Calculated properties

Pd4Si3Ge in R3 was studied in PET-OMAD-S (machine-learned potential), where its formation energy from the elements equals -0.46 eV per atom.
beta-magnesium chloride was studied in PBE+D3(BJ), where its largest normal-mode wavenumber at the simulation cell's Brillouin-zone center equals 349.8 cm⁻¹.
tetragonal Li₂AuNiO₄ in I4̄m2, tetragonal was studied in PW91, where its formation energy from the elements equals -0.99 eV per atom.
The (110) facet of tetragonal Ti₂PdZn in P4/mmm, tetragonal (9.0 Å thick film) was studied in rev-vdW-DF2 (remark: doubtful: it includes the strain energy of another functional's geometry), where its E_surf equals 1.76 J/m2.
orthorhombic Fe₂CoNi in Cmcm, orthorhombic was studied in DFT (LDA), where its average DOS within approximately ±0.2 eV of the Fermi level equals 0.992 states/eV per atom, its electron spin polarization in an energy window around E_F equals -64.68 % and its largest atomic spin magnetic moment equals 2.626 μB.
Within DFT-r2SCAN, a neutral oxygen vacancy (site 5 of 6) in orthorhombic Sn₉Si₃O₁₆ in C222, orthorhombic (28-atom supercell, referenced to the pure elements) is found to have a defect formation energy of 3.78 eV.
Within B3LYP, In6AlP2As5 in P1 is found to have a computed largest E_g near the Fermi energy of 1.293 eV and a computed HOMO-LUMO gap of 1.293 eV.
Silicon substituting for nitrogen (site 1 of 4) in trigonal Ga₃AlN₄ in P3m1, trigonal (1 out of 16) was studied in DFT (LDA), where its substitution energy equals 7.85 eV.
Within DFT-PBEsol, silicon substituting for gallium in tetragonal Zr₃Ga₂ in P4/mbm, tetragonal (1 out of 12) is found to have an average DOS within approximately ±0.4 eV of the Fermi level of 0.997 states/eV per atom.
monoclinic InGa₅Te₆ in Cm, monoclinic was studied in PET-OMat-S+D3(BJ) (machine-learned potential), where its formation energy from the elements equals -0.30 eV per atom.
tetragonal Y₂VPO₈ in I4̄m2, tetragonal was studied in SevenNet-l3i5 (machine-learned potential), where its G_VRH equals 48.48 GPa, its Hill-averaged Young's modulus equals 129.1 GPa, its largest normal-mode wavenumber at the simulation cell's Brillouin-zone center equals 986.1 cm⁻¹, its Hill-averaged Poisson ratio equals 0.332, its v_L (polycrystal) equals 6.864 km s⁻¹ and its isotropic aggregate V_S equals 3.446 km s⁻¹.
When undoped AgAlO2 (Pna21) is measured, the band gap is 2.83 eV. Chlorine substituting for oxygen in 2H delafossite silver aluminate (1 out of 16) was studied in DFT-PBEsol, where its computed largest E_g near the Fermi energy equals 1.040 eV and its computed HOMO-LUMO gap equals 0.000 eV.